Computed values

YAuSn (P63mc, #186), compare: structure | GGA-PBEsol | volume calculated with the PBEsol functional 22.79 Å³/atom | PBEsol formation enthalpy ΔHf at 0 K -0.895 eV/atom; vs expt.: volume 22.87 Å³/atom (diffraction)
Y2Te3 (R-3m), compare: structure | GGA-PBEsol | volume calculated with the PBEsol functional 33.22 Å³/atom | PBEsol formation enthalpy ΔHf at 0 K -1.357 eV/atom